First-principles data

| Crystal | Space group | lab value | Method | Remark | Result |
|---|---|---|---|---|---|
| Lu3 O10 Tl5 Y2 | No. 12 | - | HSE06+D3 | - | calculated E_g^dir 2.45 eV; calculated E_g^SOC 2.08 eV; mass density 9.57 g/cm3; energy relative to competing phases 85 meV per atom |
| N3 P1 Sr2 | No. 64 | - | HSE06 | - | calculated E_g^dir 3.52 eV; mass density 4.78 g/cm3; energy relative to competing phases -157 meV per atom |
| Cl4 H5 P1 | No. 8 | - | r²SCAN+D4 | - | net magnetic moment μ 0.00 Bohr magnetons per atom |
| Fe1 Mg1 Mn1 O4 | No. 74 | - | r²SCAN+U | - | largest local moment 3.99 Bohr magnetons; magnetisation μ_0M 0.00 T; lowest energy among non-FM spin configurations, referenced to FM -21 meV per magnetic atom |
| disilicon dinitride oxide | No. 87 | Si2ON2 (Cmc21): volume = 11.82 Å³/atom (diffraction) | r2SCAN | - | cell volume per atom 12.9 Å^3/atom |
| Ag2 Au1 Cs1 Te2 | No. 2 | - | a Pourbaix diagram (r²SCAN+rVV10, with tabulated energies of ions and oxides) | - | max. dissolved or volatilized atom fraction (O and H not counted, pH 1, E = −0.7 to 0.7 V) 78 %; volume of O-bearing solid corrosion products normalised to the parent volume where the parent is least stable in the −0.7 to 0.7 V window at pH 1 0.0; maximum Pourbaix decomposition energy at pH 1 from −0.7 to 0.7 V 0.64 eV/atom |
| Cr2 O4 Sr1 | No. 63 | - | r²SCAN+U | - | net magnetic moment μ 0.00 Bohr magnetons per atom |
| Co2 Hf3 W1 | No. 123 | - | r2SCAN | - | net magnetic moment μ 0.25 Bohr magnetons per atom |
| LiHfCuP2 | P3m1 | - | r2SCAN | - | bulk modulus K 104 GPa |
| B6 Fe2 Pr1 | No. 65 | - | PBE | - | shear modulus μ 166 GPa; tensile modulus 392 GPa |
| Bi3 Cu1 Sm5 | No. 189 | - | r2SCAN | 4f levels left out | calculated electronic band gap 0.00 eV |
| As2 Mn4 Zr1 | No. 136 | - | PBEsol | - | net magnetic moment μ 0.00 Bohr magnetons per atom |
| Co4 Ge1 Mn2 Nb1 | No. 123 | - | r2SCAN | - | cell volume per atom 12.4 Å^3/atom |
| Cu1 Mn2 Zn1 | No. 225 | - | r2SCAN | - | cell volume per atom 13.6 Å^3/atom |
| Bi1 Ca6 O8 | No. 225 | - | r2SCAN | the magnetic order is undecided | net magnetic moment μ 0.03 Bohr magnetons per atom |
| Br1 I1 Th1 | No. 160 | - | r²SCAN+D4 | - | net magnetic moment μ 0.00 Bohr magnetons per atom |
| Mo6 Te9 Tl5 | No. 6 | - | r2SCAN | - | formation energy -0.28 eV/atom |
| Cs1 O4 Os1 | No. 88 | - | r2SCAN | - | net magnetic moment μ 0.00 Bohr magnetons per atom |
| Ir3Ge7 | Im-3m | - | PBE | - | cell volume per atom 16.9 Å^3/atom |
| B2 Co2 Gd1 Ir1 | No. 65 | - | r2SCAN | - | mass density 11.53 g/cm3; energy relative to competing phases 28 meV per atom; E_coh per atom 6.01 eV/atom; density of states at the Fermi level 0.20 per eV per atom |
| bismuth oxysulfide | No. 139 | - | HSE06+D3 | - | formation energy -1.00 eV/atom |
| lutetium oxychloride | No. 166 | - | r2SCAN | - | high-frequency dielectric constant ε_∞ (r2SCAN) 3.47 |
| Al6 Ca2 Mg2 Pd6 Pt3 | No. 166 | - | PBE | - | cell volume per atom 17.3 Å^3/atom |
| TlCuO2 | R-3m | - | r2SCAN | - | formation energy -0.66 eV/atom |